First-principles data

According to optB86b-vdW+U, MnO3Ti (space group R3c, #161) has a largest spin moment on one atom of 4.606 μB. In experiments on it, the ordered moment is 3.9 μB (for Mn, 2 K, neutron diffraction).

At the vdW-DF-cx level, C14H10Cl4FeO2S7 (space group P-1, #2) (at 4 GPa) shows a largest spin moment on one atom of 3.756 μB.

At the r2SCAN meta-GGA level, Ag2CoS4Sn (space group I-4, #82) (-0.5% biaxial strain in the (001) plane) shows a largest spin moment on one atom of 2.348 μB, an energy relative to the unstrained cell of 0.185 meV/atom and a mean in-plane stress, positive in tension of -0.261 GPa.

At the MS0 level, Se8VW3 (space group P-6m2, #187) (+0.8% biaxial strain in the (10-10) plane) shows a largest spin moment on one atom of 1.132 μB.

At the GGA-PBEsol level, CoPtTiZn (space group F-43m, #216) (on the lattice of TiCoNiZn) shows a largest spin moment on one atom of 0.703 μB.

According to HSE06 hybrid DFT, CrI6MgRb (space group P312, #149) has a largest spin moment on one atom of 3.223 μB.

At the TASK level, FeLu3O6 (space group Cmc21, #36) shows a largest spin moment on one atom of 4.065 μB.

At the HSE06 hybrid DFT level, ScTi2CrO6 (space group R3) (remark: doubtful) shows a largest spin moment on one atom of 2.787 μB.